DFT results

r2SCAN meta-GGA run on open-framework Si (Si24) [Cmcm] finished: volume = 21.7 Å³ per atom [measured: Si (Fd-3m): volume = 20.02 Å³/atom (diffraction)]
HSE06 hybrid DFT run on Ga3AlAs2Bi2 [Cmm2] (remark: doubtful: it includes the strain energy of another functional's geometry) finished: formation energy = -0.21 eV per atom